DFT results

formula; space group; system; functional; remark; mean atomic volume [Å3/atom]; lab value
FeGaIn; Pmmm; spins ferromagnetic; PBEsol; -; 17; -
C6H2B2F2Se4; P-1; -; r2SCAN+D3(BJ); -; 16; -
Ta4Nb7; P-1; -1% biaxial strain in the (001) plane; PET-MAD-S 1.6 (machine-learned potential); -; 18; -
Ta3CoPd2Ge3; Amm2; -; PBEsol; -; 15; -
MgCa; Pm-3m; -; BLYP; -; 32; -
LaRu2FeO6; R3; -; PBEsol; doubtful; 11; -
MgZrRuRh; P-42m; -; HSE06; -; 16; -
Ni2PtCu4Al3; P3m1; at 4 GPa; PBEsol; -; 13; -
C4N5S3; P-1; at 1.5 GPa; r2SCAN+rVV10; -; 12; C4N5S3 (P-1) at ambient pressure: volume 13.91 Å³/atom (293 K, diffraction)
NbAuMg; P6_3/mmc; -; MS1; -; 17; -
C4H5N3O5; P-1; -3.6% biaxial strain in the (001) plane; HSE06+D3(BJ); -; 10; unstrained C4H5N3O5 (P-1): volume 9.84 Å³/atom (170 K, diffraction)
MgHg6Te7; R3m; -; r2SCAN; -; 35; -
V2CrRh5; Cm; -; PBEsol; -; 13; -
Zr3NbN; Pm-3m; -; MS0; -; 18; -
NbMo2Se4Te2; P-6m2; +1.6% uniaxial strain along [11-20]; r2SCAN+D3(BJ); -; 23; -
MoFe2Pt3; P4/mmm; -0.8% biaxial strain in the (001) plane; EAM (force field); -; 14; -
C34H20F4O2; P-1; -; HSE06+D3(BJ); -; 10; volume 10.09 Å³/atom (93 K, diffraction)
ordered Mg0.25Cd0.25Hg0.5S; P3m1; -; PBEsol; -; 25; -
In3PAsSb; Pm; +1% biaxial strain in the (001) plane; LDA; -; 29; -
Cs2Ca2H2Cl3F; Cmcm; -; r2SCAN; -; 26; -
Ca2Al2O5; Ima2; -; SevenNet-0 (machine-learned potential); -; 12; -
ordered Ge1.25Si1.75C; Pm; at 10 GPa; GFN1-xTB (tight binding); -; 16; -
ordered In0.75Al0.25P; R-3m; -1.5% uniaxial strain along [0001]; PET-OMat-S (machine-learned potential); -; 20; -
Ta3NbO5; Cm; -; MACE-MPA-0 (machine-learned potential); doubtful: it relaxed to a cell whose proportions differ from the given one's by over 8%; 12; -
V6SnSb; Pm-3; -; r2SCAN; -; 15; -
MoRu12; Im-3; +0.75% biaxial strain in the (001) plane; r2SCAN; -; 14; -
ordered SrCuSn0.5Ge1.5; Amm2; -; PET-OMAD-S (machine-learned potential); -; 21; -
Sr2ZnAsSb; Cmc2_1; -; PBEsol; -; 29; -
Cs2US4; I4/mmm; -; r2SCAN+D4; -; 33; -
ordered Sn0.125Ge0.875Se0.125Te0.875; Cm; -; r2SCAN; -; 28; -
BaMoV2O8; P-3m1; -; r2SCAN; -; 16; -
ZrMo6P4; P-6m2; -; SevenNet-0 (machine-learned potential); -; 15; -